| Formula | Symmetry | System | Method | Mean atomic volume [Å³/atom] | expt. |
|---|---|---|---|---|---|
| TiSi | Cmmm | at 5 GPa | PET-OMat-S (machine-learned potential) | 14.1 | - |
| Fe$_{6}$CoNi | Amm2, no. 38 | - | EAM (force field) | 11.6 | - |
| BaSnO2F2 | R3m | - | SevenNet-0 (machine-learned potential) | 15.3 | - |
| α-ZrSi | Pnma | -3% biaxial strain in the (001) plane | PET-OMat-S (machine-learned potential) | 16.9 | unstrained ZrSi (Pnma): volume 17.41 Å³/atom (diffraction) |
| AuTe2I | Pmma, #51 | +2.4% biaxial strain in the (001) plane | PET-OMat-S (machine-learned potential) | 33.1 | unstrained AuTe2I (Pmma): volume 30.24 Å³/atom (diffraction) |
| Hf$_{2}$NbVN$_{4}$ | C2/m, no. 12 | +1.6% uniaxial strain parallel to [010] | SevenNet-l3i5 (machine-learned potential) | 10.9 | - |
| Ti2RuAl3 | I-4m2 | - | PET-OMat-S (machine-learned potential) | 15.7 | - |
| GaAl$_{3}$N$_{4}$ | Pm, no. 6 | +3.6% uniaxial strain parallel to [100] | DFT-PBEsol | 10.9 | - |